1. TaCrSc2N4 (space group P63/mmc, no. 194): r²SCAN magnetic moment per atom 0.0 μB per atom
2. RhLaTe (space group F-43m, no. 216): r²SCAN mean atomic volume 26 Å³ per atom
3. NiPtO2(OH)2 (space group Fdd2): r2SCAN+U magnetic moment per atom 0.0 μB per atom
4. ReVTa2 (space group P4/mmm, no. 123): r²SCAN G 93 GPa, Young modulus 245 GPa
5. Pt3Mn2TiSb3 (space group Cc, no. 9): r²SCAN magnetic moment per atom 1.0 μB per atom
6. Mn2Li4As3 (space group I4/mmm, no. 139): GGA-PBE calculated density 3.77 g/cm3, energy relative to competing phases 82 meV atom⁻¹, atomisation energy per atom 3.04 eV/atom, density of states at the Fermi level 0.33 per eV per atom
7. Sn2AlPO6 (space group P-31c, no. 163): r²SCAN calculated density 4.59 g/cm3, energy relative to competing phases 145 meV atom⁻¹, atomisation energy per atom 5.19 eV/atom
8. HfO2 (space group P4/nbm, no. 125): HSE magnetic moment per atom 0.0 μB per atom
9. RbZn2AlAs2Se (space group P42/mmc): r2SCAN+rVV10 magnetic moment per atom 0.0 μB per atom
10. BaAlBO3F2 (space group P63/m, no. 176): HSE calculated energy band gap 8.3 eV [experiment: BaAlBO3F2 (P-62c): optical gap 7.52 eV (UV absorption edge)]
11. full-Heusler GaMnCo2: GGA-PBE formation energy per atom -0.2 eV/atom [experiment: formation enthalpy -120 kJ/mol (powder, 298 K, high-temperature direct synthesis calorimetry)]
12. NaSb3O8 (space group P2): r²SCAN calculated density 6.12 g/cm3, energy relative to competing phases 22 meV atom⁻¹, atomisation energy per atom 4.20 eV/atom
13. TlCl (space group P63/mmc, no. 194): r2SCAN+rVV10 mean atomic volume 32 Å³ per atom [experiment: TlCl (Pm-3m): volume 29.68 Å³/atom (diffraction)]
14. Lu2O2Se (space group P-3m1): r2SCAN+rVV10 formation energy per atom -3.4 eV/atom
15. ReO2 (space group I4/mcm, no. 140): GGA-PBE formation energy per atom -0.5 eV/atom [experiment: ReO2 (phase not stated): formation enthalpy -432.9 kJ/mol (298 K)]
16. UPS (space group I4/mmm): r2SCAN+rVV10 (remark: the magnetic order is undecided) maximum local moment m_max 2.18 μB, μ0M 0.47 T, magnitude of the spin polarization at the Fermi level 79 %, magnetic energy difference ΔE = E_other − EFM (lowest-energy other order) 2 meV per magnetic atom [experiment: UPS (P4/nmm): saturation moment per atom 0.3467 μB (5 K, spontaneous moment from easy-axis magnetisation); UPS (ZrSiS type, P4/nmm): ordered moment 1.6 μB (for U)]
17. Li3Cs2I5 (space group C2/m, no. 12): r2SCAN+rVV10 calculated density 4.04 g/cm3, energy relative to competing phases 0 meV atom⁻¹, atomisation energy per atom 2.91 eV/atom
18. RbTiCl3 (space group Pm-3m): r2SCAN+U+rVV10 mean atomic volume 26 Å³ per atom
19. Hg2TeCl2 (space group P21/m, no. 11): r2SCAN+rVV10 calculated density 6.82 g/cm3, energy relative to competing phases 51 meV atom⁻¹, atomisation energy per atom 1.92 eV/atom
20. TlNaO2 (space group R-3m, no. 166): r²SCAN calculated density 8.02 g/cm3, energy relative to competing phases -151 meV atom⁻¹, atomisation energy per atom 3.42 eV/atom
21. AsSeI (space group P3m1, no. 156): diffusion Monte Carlo on cohesion (with LDA's fixed nodes, against r2SCAN+rVV10) cohesive energy correction ΔE_coh from diffusion quantum Monte Carlo -0.35 eV/atom
22. Au3Y (space group Pmmn, no. 59): r²SCAN K0 112 GPa
23. AlBe2B6 (space group Immm, no. 71): r2SCAN+rVV10 magnetic moment per atom 0.0 μB per atom
24. PdCaF6 (space group R-3, no. 148): r2SCAN+rVV10 K0 32 GPa